First-principles data

Hartree-Fock predicts that trigonal RbK₅P₂ [P3m1, trigonal] (-1.5% equibiaxial strain in (0001)) has a strain-induced change in total energy of 2.054 meV atom⁻¹ and a mean in-plane stress σ∥ (positive = tensile) of -0.568 GPa. PBEsol predicts that β-BiAsO₄ (-1% equibiaxial strain in (110)) has a static k value of 28.0. PBEsol gives rhombohedral Hg₅Se₃Te₂ [R3m, rhombohedral] (remark: without LO-TO splitting) a highest-frequency Γ mode without LO–TO splitting of 169 1/cm. In the lab, SiSe2 (Ibam) at ambient pressure shows a volume of 28.25 Å³/atom (diffraction). r2SCAN+rVV10 gives orthorhombic SiSe₂ [Ibam, orthorhombic] (at 2 gigapascals) an atomic volume of 25.1 Å3/atom. PBEsol predicts that Cs2SrCaBr6 [Fm-3m] has a Voigt-Reuss-Hill Poisson ratio ν_VRH of 0.304, an aggregate compressional wave velocity VP of 2.955 km/s, an isotropic aggregate VS of 1.568 km/s and a ΘD (elastic) of 154.6 K. PBEsol gives orthorhombic Zr₂Zn₃Si [Pmm2, orthorhombic] (at the lattice parameters of Zr₂Zn₃Ga) a density of electronic states g(E) within roughly 0.2 eV on either side of the Fermi level of 0.432 states/eV per atom. r2SCAN+D3(BJ) predicts that Sr3CaN2Br2 [R-3m] has a mean clamped-ion dielectric constant of 4.782 and a polarization-averaged long-wavelength refractive index of 2.187. PBEsol+SOC predicts that tetragonal MnCo₅Pt₂ [I4/mmm, tetragonal] has a density of electronic states g(E) within roughly 0.2 eV on either side of the Fermi level of 1.239 states/eV per atom, a max. atomic spin moment ms of 3.094 μB and a highest atom-resolved orbital moment mL in absolute value of 0.086 μB. HSE12s predicts that monoclinic GeSi₃C₃Sn [Cm, monoclinic] (-0.5% equibiaxial strain in (010)) has a calculated E_gap of 0.50 eV. PET-OMat-S (machine-learned potential) predicts that normal spinel Mg2SnO4 [Fd-3m] has a mean κ_lat (T = 300 K) of 22.41 W/mK and an isotopically pure lattice thermal conductivity κ_pure at 300 K, averaged over x, y and z of 23.36 W/mK. r2SCAN gives rhombohedral MoPd₃ [R3̄m, rhombohedral] (applied [11̄00]–[112̄0] shear of +4.5%) a mean distance to the closest neighbouring atom of 2.711 Å, a minimum first-shell distance around Pd of 2.711 Å and a longest center-to-vertex distance in the Pd coordination polyhedron of 2.841 Å. LDA predicts that Ti2MoAlN2 [Imm2] has a density of electronic states g(E) within roughly 0.2 eV on either side of the Fermi level of 0.647 states/eV per atom. HSE06 gives monoclinic CdZn₂SeTe₂ [P2, monoclinic] (+2.4% uniaxial strain parallel to [010]) (remark: without LO-TO splitting) a highest-frequency Γ mode without LO–TO splitting of 197 1/cm. r2SCAN predicts that tetragonal Sr₅SSe₄ [I4/mmm, tetragonal] (at 1 gigapascals) has a softest optical mode frequency at q = 0 (negative if unstable) of 43.98 1/cm, a mean clamped-ion dielectric constant of 4.648, a polarization-averaged long-wavelength refractive index of 2.156 and a Δn (ne − no) of -0.002. r2SCAN gives BaPb3S4 [Cmmm] (-0.8% uniaxial strain along [010]) a softest optical mode frequency at q = 0 (negative if unstable) of -68.80 1/cm. PBEsol predicts that rhombohedral CdZn₄S₅ [R3m, rhombohedral] has a formation energy per atom of -0.77 eV per atom. r2SCAN gives Ag2CdSiTe4 [I-42m] (remark: without LO-TO splitting) a highest-frequency Γ mode without LO–TO splitting of 346 1/cm. PBEsol gives chalcopyrite ZnSnP2 [I-42d] (remark: without LO-TO splitting) a highest-frequency Γ mode without LO–TO splitting of 350 1/cm. HSE06 gives Ba4BiAsO8 [Cmmm] (-1.5% uniaxial strain along [100]) (remark: without LO-TO splitting) a highest-frequency Γ mode without LO–TO splitting of 706 1/cm. LDA gives tetragonal Mo₂PtRh [P4/mmm, tetragonal] a calculated E_gap of 0.00 eV. GAM predicts that rhombohedral ZnHfN₂ [R3̄m, rhombohedral] has a mean clamped-ion dielectric constant of 9.173, a polarization-averaged long-wavelength refractive index of 3.029 and a Δn (ne − no) of -0.322. HSE06 gives triclinic MgCdSn₂P₂As₂ [P1, triclinic] (+1.5% uniaxial strain parallel to [100]) an a of 6.109 Å, a cell parameter along the b axis of 5.990 Å, a length of lattice vector c of 7.212 Å, a calculated density of 4.560 g/cm^3, a mean distance to the closest neighbouring atom of 2.557 Å and a minimum first-shell distance around Cd of 2.584 Å. r2SCAN+rVV10 gives rhombohedral FeCr₂SnO₆ [R3, rhombohedral] an atomic volume of 10.4 Å3/atom. r2SCANh gives vacancy-ordered double perovskite Cs₂ZrBr₆ [Fm3̄m, cubic] an atomic volume of 36.5 Å3/atom. TM gives tetragonal KMg₄SbBi₂ [P4/mmm, tetragonal] (+1.6% uniaxial strain parallel to [001]) a calculated E_gap of 0.64 eV. HSEsol gives orthorhombic SrCo₂Ge₂ [Fmmm, orthorhombic] an atomic volume of 16.7 Å3/atom. HSE06 predicts that cubic NaCaBi [F4̄3m, cubic] has a me* of 0.13 mₑ. r2SCAN gives tetragonal Cu₂AlBSe₄ [I4̄, tetragonal] (+1.5% uniaxial strain parallel to [001]) a calculated E_gap of 1.80 eV. HSE06 gives monoclinic Ba₂CuNiO₄ [C2/m, monoclinic] (-3% biaxial strain in (001), no Poisson relaxation) (remark: without LO-TO splitting) a highest-frequency Γ mode without LO–TO splitting of 603 1/cm. r2SCAN gives In2Ga5As7 [I-4m2] (remark: without LO-TO splitting) a highest-frequency Γ mode without LO–TO splitting of 272 1/cm. HSE06 gives GeSi2 [I-4m2] (-3% biaxial strain in the (001) plane, other dimensions held) a calculated E_gap of 0.85 eV. PBEsol+D3(BJ)-ATM predicts that tetragonal BeCdO₂ [P4̄m2, tetragonal] (remark: doubtful) has a mean clamped-ion dielectric constant of 5.176 and a polarization-averaged long-wavelength refractive index of 2.275.